Bi2O2Te (No. 139), +0.8% biaxial strain in the (110) plane | MACE-MPA-0 (machine-learned potential) | average volume per atom 20.8 Å^3/atom
Ba3As2O8 (R-3m) | GGA-PBEsol | average volume per atom 15.5 Å^3/atom; vs expt.: volume 15.63 Å³/atom (diffraction)
As7Ge4N (No. 146) | HSEsol | average volume per atom 18.4 Å^3/atom
BiSe2 (Ibam) | GGA-PBEsol | average volume per atom 27.4 Å^3/atom
Ca2AuZn3 (R-3m) | vdW-DF-C09 | average volume per atom 19.4 Å^3/atom
C4GeSi3Sn2 (No. 156), +1% uniaxial strain along [11-20] | PET-MAD-S 1.6 (machine-learned potential) | average volume per atom 14.6 Å^3/atom
Pt3S8Sn (No. 164) | r²SCAN+D3(BJ) | average volume per atom 19.6 Å^3/atom
BiGeSe3 (No. 162) | optPBE-vdW | average volume per atom 29.6 Å^3/atom